First-principles data

formula & symmetry & case & theory & remark & result & experiment \\
\hline
LiGaS2 & P3m1 & (11-20) surface, 15.2 Å film & LDA & doubtful: it includes the strain energy of another functional's geometry & surface energy 0.4 J/m2 & - \\
fcc Yb & - & - & r²SCAN & - & atomic volume 39 Å3/atom & volume = 41.28 Å³/atom (diffraction) \\
WSSe & P$\bar{6}$m2, #187 & P-on-Se substitution, 1 out of 8 & PBE+D3(BJ) & - & ΔE$_{sub}$ 1.3 eV & - \\
AuAg$_{3}$In & R3m, #160 & Hg-on-Au substitution, biaxial ε$_{∥}$ = +1.5% on (0001), 25% Hg & r²SCAN & - & density of states within about 0.4 eV of the Fermi energy 0.290 states/eV per atom & - \\
SnGeSi8C10 & C222 & - & PBE & - & ρ$_{calc}$ 3.985 g/cc; average distance from each atom to its closest neighbor 1.919 Å; a-axis lattice constant 4.470 Å; unit cell dimension b 22.36 Å; lattice constant c 4.470 Å; average nearest-neighbor distance around Sn (CN = 4) 2.115 Å & - \\
TaNbC$_{2}$ & P4/mmm, #123 & (1 1 0)-oriented surface, 8.9 Å thick film & LDA & - & density of states within about 0.2 eV of the Fermi energy 0.417 states/eV per atom & - \\
Sn$_{3}$Ge & Cc, #9 & - & PET-OMAD-S (machine-learned potential) & - & mixing energy relative to Sn and Ge in the Ia$\bar{3}$ structure 16.54 meV atom⁻¹ & - \\
YIr$_{2}$Si$_{2}$ & I4/mmm, #139 & (1 0 0)-oriented surface, 8.0 Å thick film & PBE & doubtful & density of states within about 0.2 eV of the Fermi energy 0.574 states/eV per atom & - \\
In$_{4}$GaAs$_{5}$ & Imm2, #44 & - & r²SCAN & - & theoretical lowest direct band-gap energy E$_{dir}$ 0.151 eV & In0.8Ga0.2As (alloy, zinc blende, F-43m): band gap = 0.56 eV (film, 77 K, photoluminescence) \\
wurtzite AlAs & P6$_{3}$mc, #186 & (10$\bar{1}$0)-oriented surface, 14.0 Å thick film & PBE & - & E$_{vac}$ − E$_{VBM}$ 5.3 eV & AlAs (F-43m): ionisation energy = 6 eV \\
In$_{2}$GaAl$_{2}$P$_{5}$ & Cm, #8 & - & PBEsol & - & a-axis lattice constant 13.19 Å; unit cell dimension b 3.973 Å; lattice constant c 9.729 Å; ρ$_{calc}$ 3.804 g/cc; average distance from each atom to its closest neighbor 2.392 Å; β (conventional cell) 119.5 deg & - \\
WS$_{2}$ & - & neutral antisite S on the W sublattice in a sheet, 36-atom simulation cell & PBEsol & - & conduction band minimum below the vacuum level 4.8 eV & - \\
ScAlN$_{2}$ & - & (110) film, approx. thickness: 8 Å, orientation: {100} (parent cubic basis), substitution: Lu for outermost Sc & LDA & - & average distance from each atom to its closest neighbor 2.042 Å; vertical height h between the lowest and highest atoms 6.832 Å; nearest-neighbor distance between a substituted site and the rest of the film 2.138 Å & - \\
Si$_{2}$CGe & P3m1, #156 & - & PBEsol & - & atomic volume 16 Å3/atom & - \\
Mn$_{2}$SiGe & P2$_{1}$, #4 & (1 0 0)-oriented surface, 13.7 Å thick film & PBE & - & magnetic moment 0.7 μ_B/atom & - \\
InGa$_{2}$As$_{3}$ & Imm2, #44 & (0 1 0)-oriented surface, 12.5 Å thick film & r²SCAN & - & E$_{vac}$ − E$_{VBM}$ 5.2 eV & - \\
ZrAgZnC$_{2}$ & I$\bar{4}$m2, #119 & (1 0 0)-oriented surface, 4.1 Å thick film & PBE & - & work function 3.4 eV & - \\
Ta$_{2}$NbC$_{3}$ & I4/mmm, #139 & neutral antisite Nb on the Ta sublattice, 30-atom simulation cell & PBE & - & density of states within about 0.4 eV of the Fermi energy 0.316 states/eV per atom & - \\
NbS$_{2}$ & P6$_{3}$/mmc, #194 & - & LDA & - & density of states within about 0.2 eV of the Fermi energy 0.852 states/eV per atom & - \\
Na2MgSn & P63/mmc & neutral Na vacancy, under +1.5% of biaxial strain in the (0001) plane, 32-atom cell, from the pure elements & MACE-MPA-0 (machine-learned potential) & - & formation enthalpy 0.6 eV & - \\
InAlN$_{2}$ & P3m1, #156 & (11$\bar{2}$0)-oriented surface, 5.0 Å thick film & PBEsol & - & E$_{vac}$ − E$_{VBM}$ 5.2 eV & - \\
SiSn & P6$_{3}$mc, #186 & (10$\bar{1}$0)-oriented surface, 3.7 Å thick hydrogen-passivated film & r²SCAN & - & slab thickness between the outermost non-H nuclei 1.162 Å; minimum pair distance r$_{min}$ (H atoms omitted) 2.576 Å & - \\
BiSb$_{5}$Se$_{3}$Te$_{6}$ & Cm, #8 & sheet, 2 layers thick & rVV10 & - & conduction band minimum below the vacuum level 4.7 eV & - \\
SnGeO$_{4}$ & Cmmm, #65 & (1 0 0)-oriented surface, 9.7 Å thick film & PBEsol & - & surface energy 1.2 J/m2 & - \\
FeTi$_{2}$S$_{4}$ & C2/m, #12 & - & PBEsol & - & theoretical bandgap energy 0.0 eV & - \\
In2PAs & P3m1 & Si substituting for As (site 3 of 3), 8.33% Si & PBEsol & doubtful: the moment doesn't fit the electron count, so bands are partly filled on this k-mesh & theoretical HOMO-LUMO energy gap ΔE$_{HL}$ 0.000 eV & - \\
HfZrSe$_{2}$Te$_{2}$ & P$\bar{3}$m1, #164 & neutral vacancy on the Se sublattice, 24-atom cell, μ$_{i}$ = μ$_{i}$(pure element) & optB88-vdW & doubtful: it includes the strain energy of another functional's geometry & formation enthalpy 3.8 eV & - \\
Cs2SnI6 & Fm-3m & - & PET-OMAD-S (machine-learned potential) & - & formation energy from the elements -1.1 eV/atom & - \\
GaAl3N3P & P3m1 & (11-20) surface, 6.6 Å film & PBEsol & - & theoretical bandgap energy 1.4 eV & - \\
rock-salt MgS & Fm$\bar{3}$m, #225 & (0 0 1)-oriented surface, 10.4 Å thick film & WC & - & E$_{vac}$ − E$_{VBM}$ 5.6 eV & - \\
YCl$_{3}$ & P6$_{3}$/m, #176 & - & PET-OMat-S+D3(BJ) (machine-learned potential) & - & highest Gamma-point phonon wavenumber of the calculated cell 271.0 cm⁻¹ & - \\
Sn$_{2}$SiGe$_{7}$C$_{10}$ & C2, #5 & - & r²SCAN & - & hole effective mass (harmonic mean over directions) 0.362 m0; SnSi$_{4}$C$_{5}$–SnGe$_{4}$C$_{5}$ mixing energy (I$\bar{4}$m2 endmembers as reference) 2.516 meV atom⁻¹ & - \\